r2SCAN+rVV10 gives BiAsO<sub>4</sub> in P2<sub>1</sub>/c a shear modulus of 45 GPa and a Young modulus of 118 GPa.
r2SCAN+D4 gives GeTe in Pnma a shear modulus of 13 GPa and a Young modulus of 34 GPa. Experiment gives GeTe (R3m) a shear modulus of 23.4 GPa (ultrasonic pulse-echo time of flight) and a Young's modulus of 50.9 GPa (resonant ultrasound spectroscopy at room temperature).